Computed values

La2Zn3GaGe4 (space group C222, No. 21), strontium atom occupying a lanthanum lattice site, 1 in 6; DFT (PBEsol); substitution energy: 0.30 eV
Ti4Si2CdSb5 (space group C2, No. 5), close pair; DFT (PBEsol); density of states within about 0.4 eV of the Fermi level: 0.575 states/eV per atom; interaction energy of the pair (negative for attraction): 0.299 eV
V3Pd4 (space group Cmmm), Ag substituting for Pd (15-fold site), 1 in 16; r2SCAN meta-GGA; lattice constant a: 4.802 Å; lattice constant b: 8.316 Å; lattice constant c: 4.958 Å; mean distance from the doped site to its 15 nearest neighbours: 2.920 Å; change in volume per atom: 0.475 %
Pb4CdSTe4 (space group R-3m, No. 166), (11-20) surface plane, 8.8 Å film; HSE06 hybrid DFT; calculated smallest direct gap: 1.736 eV
PtCuAl4 (space group C2/m, No. 12), (001) surface plane, 7.0 Å film; r2SCAN meta-GGA; work function: 4.52 eV
wurtzite-stannite MgCu2SiS4, silver atom occupying a copper lattice site, 12.5% Ag; HSE06 hybrid DFT; calculated widest gap near the Fermi level: 2.998 eV; calculated gap between filled and empty levels: 2.998 eV; vs observed: undoped MgCu2SiS4 (Pmn21): band gap 3.2 eV (powder, UV/Vis/NIR diffuse reflectance)
Cu2CdGeTe4 (space group Fmm2, No. 42); TM (remark: doubtful: so small a gap may close between the k-points); calculated band gap: 0.02 eV
CoAl3 (space group P42/mnm); OFR2 (remark: doubtful: it includes the strain energy of another functional's geometry); formation energy: -0.39 eV per atom; vs observed: CoAl3 (phase not stated): formation enthalpy -36.4 kcal/mol (298 K)
TiPd4Ni3Ge4 (space group P-42m), (001) surface, 6.4 Å film; r2SCAN meta-GGA; magnetic moment: 0.04 μB per atom
ZrVSi2O7 (space group C2, No. 5), neutral copper interstitial, 33-atom cell; DFT (PBEsol); calculated widest gap near the Fermi level: 0.325 eV; calculated gap between filled and empty levels: 0.159 eV
YbAuIn2 (space group Cmcm), (001) surface, 3.8 Å film; DFT (PBEsol); surface energy: 1.06 J/m²
Ti4AlSiC2 (space group P-6m2, No. 187), (11-20) surface plane, 4.5 Å film; HSE12; work function: 3.57 eV